Within r²SCAN, the Ta-Mn-Fe compound Ta2Mn3Fe [P63/mmc] is found to have a states at Fermi level of 0.72 per eV per atom. yttrium molybdenum nitride (YMo2N5) [Pnma] was studied in r²SCAN, where its magnetic moment equals 0.00 μB per atom. Within r2SCANh, copper beryllium oxide (Cu3BeO4) [P42/mmc] is found to have a volume of 9.6 Å³ per atom. Tl2UO6 [Pbcn] was studied in r2SCAN+rVV10, where its density equals 9.65 g/cm³ and its cohesive energy equals 4.95 eV/atom. Within r²SCAN, Cu2Ge2RhSi2Ti2 [P4/nmm] is found to have a formation energy of -0.39 eV per atom. AgMnO8Se2 [P-1] was studied in HSE06, where its volume equals 14.4 Å³ per atom. copper chromium titanium oxide (Cu5Cr2TiO8) [C2/m] was studied in r2SCAN+U, where its formation energy equals -1.65 eV per atom. Within r2SCAN+U, KSrLaTi2ReO9 [P3c1] is found to have a twist of the spin spiral of 430 ° per nm, a period of the spin spiral of 8 Å and an angle from collinear of the spiral's nearest spins that turn of 60 °. The (001) surface of Ca6Ti5VN12 [Pmm2] was studied in r²SCAN, where its surface energy equals 1.02 J/m². Within r2SCAN+rVV10, chromium bismuth arsenide (CrBi3As) [C2/c] is found to have a formation energy of -0.09 eV per atom. Within r²SCAN, ZrB8 [R-3m] is found to have a formation energy of -0.18 eV per atom. titanium rhodium arsenide (TiRhAs) [Pnma] was studied in r2SCAN+rVV10, where its shear modulus equals 85 GPa and its Young's modulus equals 224 GPa. Within vdW-DF-cx, copper niobium oxide (CuNbO3) [C2/m] is found to have a formation energy of -2.01 eV per atom. Ge2N2O [Cc] was studied in r²SCAN, where its volume equals 13.5 Å³ per atom. Measurements on Ge2N2O (Cmc21) find a volume of 13.68 Å³/atom (diffraction). nickel iridium oxide (NiIr2O5) [C2/c] was studied in r2SCAN+U, where its density equals 10.11 g/cm³, its energy above competing phases equals 166 meV/atom and its states at Fermi level equals 0.18 per eV per atom. Within r2SCAN+U, Ca2CuLiNi6O16 [P1] (remark: the magnetic order is undecided) is found to have a largest atomic moment of 1.02 μB and a magnetisation of 0.04 T. Within r²SCAN, monoclinic ZrO2 [P21/c] is found to have a density of 5.78 g/cm³, an energy above competing phases of -364 meV/atom and a cohesive energy of 7.53 eV/atom. Experiment gives it a density of 5.73 g/cm³ (monoclinic) and a cohesive energy of 7.59 eV per atom (atomization enthalpy at 298 K, from measured heats, thermochemical cycle). Within r²SCAN, the (011) surface plane of Pb-Sn compound PbSn2 [C2/m] is found to have a surface energy of 0.51 J/m². Within r²SCAN, SrTiC [P42/m] is found to have a magnetic moment of 0.00 μB per atom. The (210) surface plane of hafnium tantalum aluminum silicide (Hf3Ta2Al2Si) [Cmcm] was studied in r²SCAN, where its surface energy equals 2.48 J/m². The (001) surface plane of lithium iron molybdenum nitride (LiFe2Mo3N6) [Cmcm] was studied in PBEsol, where its surface energy equals 1.72 J/m². Within a learned potential, on a structure that the potential relaxed and DFT didn't, magnesium tungsten nitride (Mg3W7N12) [P-31m] is found to have a volume by a learned potential, on a structure that it relaxed and DFT didn't of 10.07 Å³ per atom, a formation energy by a learned potential, on a structure that it relaxed and DFT didn't of -0.698 eV per atom and an energy above rivals by a learned potential, on a structure that it relaxed and DFT didn't of -1 meV per atom. HoNbO4 [P2/c] was studied in r²SCAN, where its formation energy equals -3.49 eV per atom. Within r²SCAN, Mn7Os2Ir2Ga [I-4m2] is found to have a magnetisation μ0M in r2SCAN of 0.20 T.